Calculated properties

At the hybrid DFT (HSE06) level, Tl₃AsS₄ (I4̄3m) shows a calculated band gap of 1.96 eV. In the lab, Tl3AsS4 (Pnma) shows a band gap of 1.8 eV.

At the GW (G₀W₀@r2SCAN) level, Li₂MoO₄ (Pnma) shows a calculated band gap of 7.52 eV.

According to HSE06+D3, TlBi4O4Cl7 (Cc) has a calculated band gap of 2.51 eV.

According to hybrid DFT (HSE06), AsTeI (P21/m) has a calculated band gap of 1.32 eV.

At the DFT (r2SCAN) level, Na2O2 (P63/mmc) shows a calculated band gap of 2.45 eV.

At the DFT (PBE) level, CsThRe₄P₄ (P4/mmm) shows a calculated band gap of 0.00 eV.

According to DFT (r2SCAN), LaGdAc₂O₆ (C2/m) has a calculated band gap of 3.98 eV.

According to r2SCAN+rVV10, rucklidgeite (PbBi₂Te₄) has a calculated band gap of 0.78 eV. When it is measured, the band gap is 0.23 eV (an indirect gap, at 17 K, by angle-resolved photoemission, on a single crystal).

At the HSE06+D3 level, Pb₃(AsO₄)Br₃ (R3m) shows a calculated band gap of 4.52 eV.

According to hybrid DFT (HSE06), Li₂PbZnO₄ (I4̄) has a calculated band gap of 2.42 eV.

At the DFT (r2SCAN) level, Hf₂CoGa₈ (P4/mmm) shows a calculated band gap of 0.00 eV.

According to DFT (r2SCAN), maricite-type AgMgVO₄ has a calculated band gap of 2.64 eV.

According to DFT (r2SCAN), Zn3S2F2 (I-4m2) has a calculated band gap of 3.02 eV.

According to hybrid DFT (HSE06), MgPo (F4̄3m) has a calculated band gap of 1.88 eV.